Simulation summary

Measurements on GaSe (P63mc) find a band gap of 2.3 eV (film, 3 layers, 77 K, scanning tunnelling spectroscopy). When 4H-gallium selenide (+1.2% (0001) biaxial strain) is calculated with PBE+D4, the calculated smallest direct gap is 0.506 eV.

We ran PBE on Pb3LaTa3O12 (R3m) and found that its calculated smallest direct gap is 3.079 eV.

We ran HSE06@PBE on Cs3NbO8 (I-42m, #121) (in the Rb3NbO8 lattice) and found that its calculated smallest direct gap is 5.367 eV.

We ran HSE06@PBE on α-sodium aluminate (+2.4% biaxial strain in (0001), no Poisson relaxation) and found that its calculated smallest direct gap is 6.069 eV.

When BaSrZr2O6 (Amm2, #38) (+2.25% shear, axes [100] and [010]) is calculated with PBEsol, the calculated smallest direct gap is 3.394 eV.

We ran PBE0 on Cd2PI (R3m, #160) (-1.5% (0001) biaxial strain) and found that its calculated smallest direct gap is 1.443 eV.

We ran HSE06 on Y2InGaSe6 (P-6m2) (at 4 GPa) and found that its calculated smallest direct gap is 0.510 eV.

When Al3BSb2As2 (Pmm2, #25) is calculated with r2SCAN (remark: doubtful: the gap is so narrow that the bands may be crossed or inverted), the calculated smallest direct gap is 0.174 eV.

We ran AM05 on HfSi4C5 (I-4m2) and found that its calculated smallest direct gap is 0.543 eV.

When TiSnS3Se (P3m1, #156) (+2.4% (0001) biaxial strain) is calculated with r2SCAN+rVV10, the calculated smallest direct gap is 0.545 eV.

We ran GW (G0W0 from PBE) on Al2SbAs (R3m, #160) (-2.4% (0001) biaxial strain) and found that its calculated smallest direct gap is 1.344 eV.

In the lab, InN (P63mc) shows a band gap of 0.69 eV. We ran HSE06 on wurtzite indium nitride (P63mc, #186) and found that its calculated smallest direct gap is 0.564 eV.

When GeSiO4 (C2, #5) (uniaxial strain ε = -1.2% along [100]) is calculated with HSE06@PBE, the calculated smallest direct gap is 5.894 eV.

When Ba2LaNbO6 (C2/m, #12) is calculated with PBE0@PBE, the calculated smallest direct gap is 5.782 eV.

When Ba2SnTiO6 (Amm2, #38) (uniaxial strain ε = +1% along [001]) is calculated with rev-vdW-DF2, the calculated smallest direct gap is 2.565 eV.

Experimentally, BaTiO3 (P4mm) has a smallest direct gap of 3.13 eV (tetragonal, single crystal, 298 K, from k^2 extrapolation, optical absorption edge). We ran HSE06 on tetragonal perovskite barium titanate and found that its calculated smallest direct gap is 3.679 eV.

We ran HSE06@PBE on La2PbS4 (I-42d, #122) and found that its calculated smallest direct gap is 3.599 eV.

When AlB2N3 (Cmc21) (+3.6% shear strain between [010] and [001]) is calculated with GW (G0W0 from PBE), the calculated smallest direct gap is 5.961 eV.

We ran r2SCAN+D3(BJ) on Ge3Se2S4 (P-1, #2) and found that its calculated smallest direct gap is 0.776 eV.

When Ge5SiN8 (F-43m, #216) (+1% (111) biaxial strain) is calculated with HSE06@PBE, the calculated smallest direct gap is 2.885 eV.

Measurements on GaAl2N3 (alloy, P63mc) find a band gap of 4.87 eV (film, optical transmittance and reflectance). When GaAl2N3 (P3m1, #156) (+1% biaxial strain in (0001), no Poisson relaxation) is calculated with HSE06@PBE, the calculated smallest direct gap is 3.962 eV.

In experiments on unstrained SrTiO3 (Pm-3m), the smallest direct gap is 3.74 eV (photoelectrolysis quantum efficiency). When cubic perovskite strontium titanate (-3% (001) biaxial strain) is calculated with HSE06, the calculated smallest direct gap is 3.611 eV.

We ran revPBE on tin carbide (SnC) (P3m1, #156) and found that its calculated smallest direct gap is 0.891 eV.

We ran TASK on Cd6S3Se2Te (P3m1) (-1.5% biaxial strain in the (0001) plane) and found that its calculated smallest direct gap is 1.002 eV.

We ran HSE06 on RbMg2AsSe (I-4m2, #119) and found that its calculated smallest direct gap is 1.421 eV.

When YScAlN3 (P3m1, #156) (uniaxial strain ε = -2.4% along [1-100]) is calculated with r2SCAN, the calculated smallest direct gap is 1.837 eV.

When unstrained GaN (hexagonal, P63mc) is measured, the band gap is 3.4 eV. When wurtzite GaN (P63mc) (+1.2% uniaxial strain along [1-100]) is calculated with PBEsol, the calculated smallest direct gap is 1.834 eV.

We ran MS2 on Cd3MgSn2O8 (Pm, #6) (+2% (100) biaxial strain) and found that its calculated smallest direct gap is 1.079 eV.

When Hf3ZrO8 (P-4m2, #115) is calculated with PBE0, the calculated smallest direct gap is 6.760 eV.

When YScInN3 (I4mm, #107) (+1% (100) biaxial strain) is calculated with HSE03, the calculated smallest direct gap is 1.508 eV.

When GaAlB2N4 (Amm2, #38) (uniaxial strain ε = -1% along [100]) is calculated with vdW-DF-cx, the calculated smallest direct gap is 3.192 eV.

Measurements on LiBr (Fm-3m) find a band gap of 7.6 eV (NaCl structure). We ran GW (G0W0 from PBE) on rock-salt lithium bromide (Fm-3m, #225) and found that its calculated smallest direct gap is 7.268 eV.